Simulation summary

compound; space group; system; theory; remark; result; experiment
orthorhombic SrZnO2 (strontium zincate); Pnma, no. 62; -; DFT-HSE06; -; atomic volume 13.8 Å3/atom; volume = 13.90 Å³/atom (diffraction)
B1 hafnium(III) nitride; -; Lu on the Hf site (LuHf), 1 in 27; optPBE-vdW; doubtful; substitution energy E_sub -0.24 eV; -
tetragonal CrNi2; I4/mmm, no. 139; (001) surface, 21.3 Å film; DFT-HSE06; -; density of states within about 0.2 eV of the Fermi energy 0.747 states/eV per atom; -
tetragonal Ca2PtPd3Al4; P-4m2, no. 115; neutral vacant Pt site (VPt), 40-atom cell; HSE12s; -; density of states within about 0.4 eV of the Fermi energy 0.374 states/eV per atom; -
tetragonal Cu4MnSe4; I-42m, no. 121; (001) surface, 16.7 Å film; optPBE-vdW; -; work function φ 4.68 eV; -
monoclinic MgZrAu6; C2/m, no. 12; neutral vacant Au site (VAu) (next to 8 Au, 2 Mg and 2 Zr), 32-atom cell, from the pure elements; PET-OMAD-S (machine-learned potential); -; formation energy 1.17 eV; -
cubic NiAsS (nickel arsenide sulfide); P213, no. 198; neutral Ni-on-As antisite defect (NiAs), 24-atom cell; DFT-r2SCAN; -; "density of states within about 0.4 eV of the Fermi energy 0.421 states/eV per atom; electron spin polarization in an energy window around E_F -24.97 %; total spin magnetic moment of the cell 5.904 μ_B; max. atomic spin moment m_s 1.118 μ_B"; -
ScPtIn2; I4/mmm; -; DFT-r2SCAN; doubtful; density of states within about 0.2 eV of the Fermi energy 0.477 states/eV per atom; -
tetragonal Ti3MoRu2; P4/mmm, no. 123; Au on the Ru site (AuRu), 1 in 8; r²SCAN+rVV10; -; density of states within about 0.4 eV of the Fermi energy 0.634 states/eV per atom; -
monoclinic Sr2Ag2ZrS5; C2/m, no. 12; (010) surface, 7.7 Å film; DFT-HSE06; -; calculated E_gap 2.90 eV; -
rhombohedral InGaO2; R-3m, no. 166; -; DFT (LDA); doubtful: it includes the strain energy of another functional's geometry; enthalpy of formation -1.74 eV per atom; -
hexagonal BaNi2Ge; P63/mmc, no. 194; (10-10) surface, 3.6 Å film; DFT-HSE06; doubtful; density of states within about 0.2 eV of the Fermi energy 0.707 states/eV per atom; -
tetragonal Sc5Ag4Si; P4/mmm, no. 123; -; vdW-DF3-opt2; -; density of states within about 0.4 eV of the Fermi energy 1.034 states/eV per atom; -
CuO; Fm-3m; -; vdW-DF3-opt2; -; incompressibility 198 GPa; -
cubic WMnFeAl; F-43m, no. 216; -; DFT-PBEsol; -; lowest optical phonon frequency at Γ (imaginary shown as negative) 187.0 cm-1; -
triclinic Zr3Pd4Sb4; P1, no. 1; neutral Zr self-interstitial (Zr_i), 33-atom cell, from the pure elements; BEEF-vdW; doubtful: it includes the strain energy of another functional's geometry; formation energy -1.15 eV; -